Calculated properties

crystal, space group, case, observed, theory, remark, calculated bandgap energy [eV]
GaAlAsP, Pmm2, -, -, GW (G0W0@PBE), doubtful: the result may have an error that comes from the set-up or the analysis, 1.80
K2TaNbO6, "Fm-3m, no. 225", -, KTa0.5Nb0.5O3 (alloy): band gap 3.6 eV, HSE06@PBE, -, 3.60
beta-gallium selenide, -, -, band gap 2.0 eV, GW (G0W0@PBEsol), "doubtful: the step to a band edge, which was taken from another method's bands, may not hold here", 1.62
FeCu4, "R-3m, no. 166", -, -, DFT-r2SCAN, -, 0.00
Zn5S3Se2, "Cm, no. 8", uniaxially strained by +2% along [001], -, DFT-r2SCAN, -, 2.14
Cd2SSe, "P3m1, no. 156", -, -, DFT-PBEsol, -, 0.53
InBSb2, "R3m, no. 160", -, -, AM05, -, 0.00
Rb12IClBr10, "C2/m, no. 12", 4.5 GPa, -, HSE06@PBE, -, 5.41